Calculated properties

| Formula | Symmetry | System | Method | Remark | Result | lab value |
|---|---|---|---|---|---|---|
| orthorhombic ordered Mg$_{0.2}$Zn$_{0.8}$Se$_{0.2}$Te$_{0.8}$ | Imm2, #44 | - | DFT (r2SCAN) | - | static permittivity 9.8 | - |
| CuRuCo4Ni4 | P2/m | - | hybrid DFT (HSE06) | doubtful: the cell isn't fully relaxed | net moment 1.18 μB/atom | - |
| trigonal RhCdTlCl$_{6}$ | P312, #149 | - | hybrid DFT (HSE06) | - | volume 29.3 Å³/atom | - |
| monoclinic W$_{2}$OF$_{8}$ | C2/m, #12 | (001)-plane biaxial strain: +3.6% | r²SCAN+rVV10 | without LO-TO splitting | top optical phonon 861 cm-1 | - |
| rhombohedral InS | R3m, #160 | (0001)-plane biaxial strain: -3.6% | r²SCAN+D4 | - | computed smallest direct gap 1.942 eV | unstrained InS (Pnnm): smallest direct gap 2.45 eV (single crystal, 290 K, electroreflectance) |
| monoclinic AlAgRbF$_{6}$ | C2, #5 | - | r²SCAN+SOC | - | volume 17.0 Å³/atom | - |
| trigonal V$_{2}$ZrS$_{3}$Se$_{3}$ | P3m1, #156 | - | HSE06+D3(BJ) | doubtful: it includes the strain energy of another functional's geometry | energy of formation -1.18 eV/atom | - |
| orthorhombic CdCu | Pnma, #62 | cell parameters taken from PdCd | hybrid DFT (HSE06) | - | density of states within about 0.2 eV of the Fermi level 0.252 states/eV per atom | - |
| orthorhombic ordered In$_{0.4}$Al$_{0.4}$Ga$_{0.2}$P$_{0.8}$As$_{0.2}$ | Imm2, #44 | - | DFT (LDA) | doubtful: it includes the strain energy of another functional's geometry | energy of formation -0.39 eV/atom | - |
| CuGePS | R3m | - | DFT (LDA) | doubtful: it includes the strain energy of another functional's geometry | energy of formation -0.28 eV/atom | - |
| Ga2S3 | C2/m | - | DFT (LDA) | - | computed smallest direct gap 1.220 eV | Ga2S3 (Cc): band gap 3.2 eV |
| trigonal ordered CdPbSe$_{0.5}$Te$_{1.5}$ | P3m1, #156 | - | DFT-PBEsol | - | computed band gap 1.17 eV | - |
| rhombohedral ZrNa$_{2}$Cl$_{6}$ | R$\bar{3}$, #148 | - | DFT (LDA) | - | elastic constant C13 12.37 GPa; elastic constant C33 32.00 GPa; elastic constant C44 10.57 GPa; Poisson's ratio (Hill average) 0.281 | - |
| tetragonal AgPd$_{5}$S | P4/mmm, #123 | - | HISS | - | volume 15.4 Å³/atom | - |
| tetragonal In$_{2}$Te$_{5}$ | I4/m, #87 | - | DFT (r2SCAN) | without LO-TO splitting | top optical phonon 191 cm-1 | - |
| monoclinic Ga$_{2}$ScYN$_{4}$ | C2/m, #12 | cell parameters taken from YScIn$_{2}$N$_{4}$ | DFT (r2SCAN) | without LO-TO splitting | top optical phonon 579 cm-1 | - |
| rhombohedral PtRu$_{3}$La$_{2}$ | R$\bar{3}$m, #166 | - | DFT-PBEsol | - | bulk modulus 164 GPa | - |
| zinc-blende SnC | F$\bar{4}$3m, #216 | - | PET-OMAD-S (machine-learned potential) | - | mean lattice thermal conductivity at 300 K 143.9 W/(m K); mean lattice thermal conductivity at 300 K with a single isotope of each element 255.2 W/(m K) | - |
| tetragonal ZnPtSi | P4/nmm, #129 | - | DFT (r2SCAN) | - | phonon-limited resistivity at 300 K 18.4 μΩ cm | - |
| rhombohedral ZnSiN$_{2}$ | R3m, #160 | - | r²SCAN+D3(BJ) | - | volume 10.4 Å³/atom | - |
| monoclinic SnPb$_{2}$MgS$_{4}$ | P2/m, #10 | - | PET-OMat-S (machine-learned potential) | - | shear modulus (Hill average) 29.17 GPa; Young's modulus (Hill average) 74.58 GPa; highest zone-centre vibration of the computed cell 241.2 cm⁻¹; Poisson's ratio (Hill average) 0.279; longitudinal speed of sound in a polycrystal 4.024 km/s; transverse speed of sound in a polycrystal 2.230 km/s | - |
| Rb2WOCl5 | I4mm | +0.75% uniaxial strain along [001] | hybrid DFT (HSE06) | - | computed band gap 0.00 eV | - |
| 1T-SiTe$_{2}$ | - | (0001)-plane biaxial strain: +2.4% | DFT (LDA) | without LO-TO splitting | top optical phonon 324 cm-1 | - |
| orthorhombic ordered Hg$_{0.8}$Cd$_{0.2}$Se$_{0.4}$Te$_{0.6}$ | Imm2, #44 | (010)-plane biaxial strain: -0.5% | DFT (r2SCAN) | - | lowest optical phonon at the zone centre (negative if imaginary) 10.20 cm⁻¹ | - |